Calculated properties

Compound, Symmetry, Case, Functional, Remark, Result, lab value
monoclinic BiS2(001) slab, C2/m, 13.2 Å thick film, GLLB-SC, -, calculated band gap Eg 2.2 eV, "bulk BiS2 (C2/m): optical gap 1.1 eV (at an unstated temperature, by UV-Vis-NIR spectroscopy)"
orthorhombic VTa2C3(010) slab, Immm, 4.4 Å thick film, PBE, doubtful: it includes the strain energy of another functional's geometry, surface energy σ 1.7 J m-2, -
hexagonal AlTi(11-20) slab, P-6m2, 8.6 Å thick film, LDA, -, density of states within about 0.2 eV of the Fermi energy 0.972 states/eV per atom, -
rhombohedral SnPbSSe(11-20) slab, R3m, 6.3 Å thick film, PBEsol, -, EA 4.0 eV, -